Simulation summary

PBEsol predicts that scandium tantalate in I4_1md has a volume of 12 Å^3/atom. LDA gives K3BaSe2Br in P4/mmm an electron effective mass of 0.31 m_e. PBEsol predicts that Au2InSn in P4/mmm (remark: doubtful) has a DOS within ~0.2 eV of EF of 0.338 states/eV per atom. PBEsol gives InGaNSb in P3m1 a volume of 21 Å^3/atom. WC predicts that NbVC in P3m1 has a DOS within ~0.2 eV of EF of 0.589 states/eV per atom. PBEsol gives GaAlSb2 in P3m1 a min. optical phonon freq. at Γ (imag. as negative) of 40.64 1/cm. PET-MAD-S 1.6 (machine-learned potential) gives CSi5 in P3m1 a formation enthalpy of 0.3 eV per atom. PBEsol gives YNi2Si2 in I4/mmm (+1.6% uniaxial strain along [100]) a c of 9.404 Å, a ρ_calc of 5.928 g/cm^3, an average nearest-neighbor distance of 2.430 Å, a distance from yttrium to the closest atom in its first coordination shell of 3.044 Å, a longest center-to-vertex distance in the Y coordination polyhedron of 3.093 Å and an average transverse strain of -0.399 %. Experimentally, unstrained YNi2Si2 (I4/mmm) has a = 3.955, c = 9.568 Å (powder, X-ray diffraction). GW (G₀W₀@LDA) predicts that Ag2Mg2CS in P4mm has a theoretical lowest direct band-gap energy E_dir of 0.681 eV. PBE predicts that PtZn2 in Fm-3m has a formation enthalpy of -0.3 eV per atom. r2SCAN predicts that 6H-silicon carbide in P6_3mc has a theoretical Eg of 2.4 eV. Measurements on it find a band gap of 3.0 eV (6H, 300 K). PBE0@PBE gives α-germanium selenide a theoretical Eg of 1.8 eV. In experiments on it, the band gap is 1.14 eV (orthorhombic, single crystal).